Simulation summary

orthorhombic Hf2O8TiZr (space group #65), +2.4% (010) biaxial strain, out-of-plane dimension fixed by PBEsol (remark: without LO-TO splitting) => highest zone-center phonon 747 cm-1
trigonal Cu2Pt (space group #164), +1.5% (0001) biaxial strain, out-of-plane dimension fixed by PET-MAD-S 1.6 (machine-learned potential) (remark: without LO-TO splitting) => highest zone-center phonon 229 cm-1
orthorhombic AlCuRh (space group #47) by SevenNet-0 (machine-learned potential) (remark: without LO-TO splitting) => highest zone-center phonon 361 cm-1
tetragonal Cd2Te3Zn (space group #119), -3% [001] uniaxial strain by PBEsol (remark: without LO-TO splitting) => highest zone-center phonon 175 cm-1
hexagonal ordered Ge0.5Si0.5O2 (space group #173) by MACE-MPA-0 (machine-learned potential) (remark: without LO-TO splitting) => highest zone-center phonon 1142 cm-1
tetragonal O2Sn (space group #141), at the lattice parameters of TiO2 by SevenNet-0+D3(BJ) (machine-learned potential) (remark: without LO-TO splitting) => highest zone-center phonon 970 cm-1 [lab value: unstrained O2Sn (rutile, P42/mnm): highest zone-centre phonon 782 cm⁻¹ (single crystal, B2g)]
gamma-CMo (space group #187), +0.5% [0001] uniaxial strain by PBE (remark: without LO-TO splitting) => highest zone-center phonon 587 cm-1
tetragonal AsB3P2 (space group #119), -0.5% [100] uniaxial strain by MACE-MPA-0+D3(BJ) (machine-learned potential) (remark: without LO-TO splitting) => highest zone-center phonon 602 cm-1
Ruddlesden-Popper O4Sr2Ti (space group #139), at 10 GPa by PET-OMAD-S (machine-learned potential) (remark: without LO-TO splitting) => highest zone-center phonon 618 cm-1 [lab value: O4Sr2Ti (I4/mmm) at ambient pressure: highest zone-centre phonon 578 cm⁻¹ (powder, Raman)]
Al8P3As5 (space group Cm), Cm order with 46% unlike pairs by PET-MAD-S 1.6 (machine-learned potential) (remark: without LO-TO splitting) => highest zone-center phonon 450 cm-1
tetragonal NiO (space group #131), +2% [100] uniaxial strain by rigid-ion Morse (force field) (remark: without LO-TO splitting) => highest zone-center phonon 775 cm-1 [lab value: unstrained NiO (R-3m): highest zone-centre phonon 398.6 cm⁻¹ (295 K, infrared reflectivity)]
tetragonal ordered CdS0.5Se0.5 (space group #115), -1% [100] uniaxial strain by PET-OMat-S (machine-learned potential) (remark: without LO-TO splitting) => highest zone-center phonon 238 cm-1
trigonal ordered Ga0.5Al0.5P (space group #156) by PBE (remark: without LO-TO splitting) => highest zone-center phonon 435 cm-1
Ba2SnO4 (space group Pnma) by rigid-ion Morse (force field) (remark: without LO-TO splitting) => highest zone-center phonon 775 cm-1
orthorhombic Si2TaTi (space group #47) by LDA (remark: without LO-TO splitting) => highest zone-center phonon 404 cm-1
zinc blende BP, (111) biaxial strain, ε = -3% by PBEsol (remark: without LO-TO splitting) => highest zone-center phonon 865 cm-1 [lab value: unstrained BP (zinc blende, F-43m): highest zone-centre phonon 794 cm⁻¹ (300 K, Raman scattering)]